MnPSe3 (R-3), on the r2SCAN+rVV10 structure by G0W0 from r2SCAN with spin-orbit coupling -> computed band gap 2.58 eV [experimental value: band gap 2.5 eV]
beta-MnB by HSEsol -> magnetic moment 1.49 μB/atom [experimental value: saturation moment per atom 0.96 μB (0 K)]
Ba3Bi2TeO9 (P-3c1), on the r2SCAN structure by HSE06 hybrid DFT -> computed band gap 3.12 eV
monoclinic Cu₆Sn₅ by DFT-LDA -> formation energy -0.04 eV/atom [experimental value: formation enthalpy -77.4 kJ/mol (η', 298 K)]
δ-YH₂ (Fm3̄m) by LAK -> volume 12.1 Å³/atom [experimental value: volume 12.02 Å³/atom (diffraction)]
Ruddlesden-Popper Sr2TiO4 (I4/mmm), on the r2SCAN structure by r2SCAN with independent particles and HSE06's gap, at 589 nm -> refractive index 2.11, birefringence 0.0315
hcp Hf (P6₃/mmc) by rev-vdW-DF2 -> bulk modulus 113 GPa [experimental value: bulk modulus 109 GPa (300 K)]
CeRu2Si2 (I4/mmm) by PBEsol, at 300 K with vibrations, on the crystal relaxed again in that -> volume 16.7 Å³/atom [experimental value: volume 17.15 Å³/atom (diffraction)]
CoPt3 (Pm-3m) by r2SCAN meta-GGA -> isotropic shear modulus 96.4 GPa, isotropic Young's modulus 255 GPa, isotropic Poisson's ratio 0.325, elastic constant C11 339 GPa, elastic constant C12 196 GPa, elastic constant C13 196 GPa [experimental value: C11 297 GPa (L12 ordered (Cu3Au type), single crystal, 300 K, inelastic neutron scattering)]
BaZnOS (Cmcm), on the r2SCAN structure by r2SCAN with independent particles and HSE06's gap, where absorption reaches 1 per μm (remark: by direct transitions alone, 0.63 eV above the indirect gap) -> computed optical gap 4.04 eV [experimental value: band gap 3.9 eV (powder, diffuse reflectance)]
MgBr2 (P-3m1) by BLYP (remark: it relaxed far from the starting structure) -> volume 50.0 Å³/atom
cubic Hf₃N₄ by DFT (PBE) -> formation energy -1.51 eV/atom
Tl2Te (C2/c) by DFT (PBEsol) -> lattice constant a 15.637 Å, lattice constant b 8.886 Å, lattice constant c 30.921 Å, cell angle β 100.35 degrees
LiLuF₄ (I4₁/a) by optB86b-vdW -> elastic constant C33 172 GPa, elastic constant C44 40.1 GPa, elastic constant C66 21.5 GPa
tetragonal PbTiO₃ by HSE06+D3 -> computed least direct gap 3.45 eV
BaGa2Si2O8 (C2/c) by PBE+D3 -> electronic permittivity 2.86
CdGeP₂ chalcopyrite by AM05 -> computed band gap 0.87 eV [experimental value: band gap 1.72 eV (chalcopyrite)]
SmBiW₂O₉ (Pnma) by vdW-DF-cx -> volume 14.1 Å³/atom [experimental value: volume 14.09 Å³/atom (293 K, diffraction)]
CsYHgSe₃ (Cmcm) by r2SCAN meta-GGA -> formation energy -1.46 eV/atom
alpha-Li₂IrO₃ by BLYP -> spin moment of Ir 0.00 μB [experimental value: ordered moment 0.4 μB (for Ir, 5.9 K, neutron powder diffraction)]
cochromite (CoCr₂O₄) by r2SCAN meta-GGA -> volume 10.3 Å³/atom [experimental value: volume 10.34 Å³/atom (diffraction)]
scheelite-type BaWO4 (I41/a) by r2SCAN meta-GGA -> highest phonon at Γ with LO-TO splitting 946 cm⁻¹
ThOTe (P4/nmm) by PBE0 (remark: it relaxed far from the starting structure) -> computed least direct gap 2.05 eV [experimental value: optical gap 1.45 eV (at an unstated temperature, by optical absorption, on a single crystal)]
ReB₄ (P6₃/mmc) by rev-vdW-DF2 -> isotropic shear modulus 221 GPa, isotropic Young's modulus 536 GPa, isotropic Poisson's ratio 0.214, elastic constant C11 571 GPa, elastic constant C12 129 GPa, elastic constant C13 123 GPa
chalcopyrite CuGaTe₂ by AM05 -> formation energy -0.25 eV/atom [experimental value: formation enthalpy -168.2 kJ/mol]
BaSn₅ (P6/mmm) by PBE+D3 -> formation energy -0.36 eV/atom
alpha-CuInSe₂ by AM05 -> lattice constant a 5.782 Å, lattice constant c 11.624 Å [experimental value: a = 5.785, c = 11.56 Å (chalcopyrite, 298 K)]
PtHg₂ (P4/mmm) by revPBE -> volume 23.7 Å³/atom [experimental value: volume 21.33 Å³/atom (diffraction)]
L21-Ni₂TiAl by revPBE+D3 -> magnetic moment 0.00 μB/atom
CsCl-type TiOs by optB88-vdW -> volume 14.8 Å³/atom [experimental value: volume 14.61 Å³/atom (diffraction)]
erlichmanite (OsS₂) by vdW-DF2 -> lattice constant a 5.855 Å [experimental value: a = 5.619 Å (cubic)]
ZnTe (F-43m) by rev-vdW-DF2 -> isotropic shear modulus 22.2 GPa, isotropic Young's modulus 57.4 GPa, isotropic Poisson's ratio 0.290, elastic constant C11 64.7 GPa, elastic constant C12 36.0 GPa, elastic constant C13 36.0 GPa [experimental value: shear modulus 23.5 GPa, Young's modulus 61 GPa (literature aggregate value), Poisson's ratio 0.3 (isotropic average of measured elastic constants), C11 71.1 GPa (298 K), C12 40.7 GPa (cubic)]